First-principles data

formula & space group & system & theory & remark & formation energy [eV per atom] & experiment \\
\hline
iodine monochloride & P21/c & - & vdW-DF3-opt2 & - & -0.26 & formation enthalpy = -8.44 kcal/mol, or -0.183 eV/atom (α, 298 K) \\
D024 ZrPd3 & P63/mmc & structure from r2SCAN relaxation & RPA & from hcp Zr & -0.89 & formation enthalpy = -0.8747 eV/atom (powder, direct synthesis calorimetry) \\
potassium chloride & - & - & rev-vdW-DF2 & - & -2.13 & formation enthalpy = -436.5 kJ/mol, or -2.262 eV/atom (298 K) \\
K2CuIn3Se6 & C2/c & - & HSE06+D3 & it relaxed far from the starting structure & -0.89 & - \\
cubic BaSnO3 & Pm-3m & - & LAK & - & -2.42 & - \\
antifluorite potassium selenide & Fm-3m & - & r2SCANh & - & -1.32 & formation enthalpy = -372.6 kJ/mol \\
bismuth tellurochloride & P63mc & - & r²SCAN & - & -0.69 & formation enthalpy = -165 kJ/mol (give or take 0.023, at 298 K, from vapour pressures) \\
tetragonal thallium indium ditelluride & - & - & r²SCAN & - & -0.50 & - \\
RbSn2Br5 & I4/mcm & - & r2SCAN, corrected for spin-orbit coupling & - & -1.15 & - \\
Ba2ZnV2O8 & P21/c & - & r2SCAN+D4 & - & -2.87 & - \\
tungsten hexachloride & R-3 & - & HSE06+D3 & - & -0.94 & formation enthalpy = -602.5 kJ/mol, or -0.8921 eV/atom (298 K) \\
FeI2 & P-3m1 & - & optB88-vdW & - & -0.11 & formation enthalpy = -104.6 kJ/mol, or -0.3614 eV/atom (C6, 298 K) \\